Computed values

[RPBE] MoSnS4 (Imma, #74) (remark: doubtful: it includes the strain energy of another functional's geometry): formation energy per atom = -0.3 eV per atom
[MACE-MPA-0 (machine-learned potential)] CdSbTe3 (C2/m, #12) (remark: doubtful: it includes the strain energy of another functional's geometry): formation energy per atom = 0.0 eV per atom
[PBE] AlGa4As5 (I-4m2, #119): formation energy per atom = -0.4 eV per atom
[BLYP] Ni2PdIrSi4 (Pm, #6): formation energy per atom = -0.4 eV per atom
[LDA] Ba3Ca3InBiO2 (P-4m2): formation energy per atom = -1.6 eV per atom
[LAK] FeNbO4 (Cmmm), spins ferromagnetic (remark: doubtful: it includes the strain energy of another functional's geometry): formation energy per atom = -2.5 eV per atom
[r²SCAN] Cu2ClF (P4/mmm, #123): formation energy per atom = -0.7 eV per atom
[PET-OMat-S (machine-learned potential)] HfWN2 (P4/mmm): formation energy per atom = -0.8 eV per atom
[MACE-MPA-0 (machine-learned potential)] WMo2N3 (C2/m): formation energy per atom = -0.3 eV per atom
[BLYP] VGaAg2Te4 (I-4, #82) (remark: doubtful: it includes the strain energy of another functional's geometry): formation energy per atom = -0.1 eV per atom
[rSCAN] TiHfSr2O6 (Pmm2, #25) (remark: doubtful: it includes the strain energy of another functional's geometry): formation energy per atom = -3.6 eV per atom
[PET-OMat-S (machine-learned potential)] Fe2MnPt3Ni2 (Cmmm): formation energy per atom = -0.2 eV per atom
[PBE+D4] CuLiAsCl (Pmmn, #59) (remark: doubtful: it includes the strain energy of another functional's geometry): formation energy per atom = -0.7 eV per atom
[AM05] SnAs2S2Te2 (I-4m2, #119): formation energy per atom = 0.1 eV per atom
[PBEsol] anti-CdI2-type Ti2O (P-3m1): formation energy per atom = -1.9 eV per atom
[revPBE] GaSi3 (Fm-3m, #225) (remark: doubtful: it includes the strain energy of another functional's geometry): formation energy per atom = 0.5 eV per atom
[PBEsol] Ni2CoFeB4 (Pmm2, #25) (remark: doubtful: it includes the strain energy of another functional's geometry): formation energy per atom = -0.4 eV per atom
[r²SCAN+rVV10] Mo3WS8 (Imm2, #44) (remark: doubtful: it includes the strain energy of another functional's geometry): formation energy per atom = -1.0 eV per atom
[PBE] D022 Pd3Ta: formation energy per atom = -0.5 eV per atom [measured: formation enthalpy = -144.4 kJ/mol (direct synthesis calorimetry at 1473 K)]
[LAK] AgZrSi2 (P4/nmm, #129) (remark: doubtful: it includes the strain energy of another functional's geometry): formation energy per atom = -0.2 eV per atom
[LDA] Ti3MoS2Se6 (P3m1) (remark: doubtful: it includes the strain energy of another functional's geometry): formation energy per atom = -1.0 eV per atom
[LDA] MoPN3 (Amm2, #38): formation energy per atom = -0.8 eV per atom
[revTPSS] TaBiSn2O6 (Pmm2, #25) (remark: doubtful: it includes the strain energy of another functional's geometry): formation energy per atom = -1.6 eV per atom
[PET-MAD-S 1.6 (machine-learned potential)] Ti3Si3N8 (Pm, #6): formation energy per atom = -1.4 eV per atom
[vdW-DF] ScB3N4 (Pmm2, #25) (remark: doubtful: it includes the strain energy of another functional's geometry): formation energy per atom = -0.7 eV per atom
[PBE+D3(BJ)] Ag2Cl3 (R-3c, #167) (remark: doubtful: it includes the strain energy of another functional's geometry): formation energy per atom = -0.5 eV per atom
[AM05] Ni4Co2PdMn (Pmm2, #25) (remark: doubtful: it includes the strain energy of another functional's geometry): formation energy per atom = 0.0 eV per atom
[SevenNet-l3i5 (machine-learned potential)] ZrHf3O8 (P1, #1): formation energy per atom = -3.5 eV per atom
[PET-OMat-S (machine-learned potential)] Co2Cr (I4/mmm, #139): formation energy per atom = 0.1 eV per atom
[PBEsol] GaInNAs (R3m, #160): formation energy per atom = -0.1 eV per atom
[PBE+D3(BJ)] NbWS3Te (P3m1, #156): formation energy per atom = -0.8 eV per atom
[SevenNet-0 (machine-learned potential)] Pb4TeSeS2 (Fmm2, #42): formation energy per atom = -0.4 eV per atom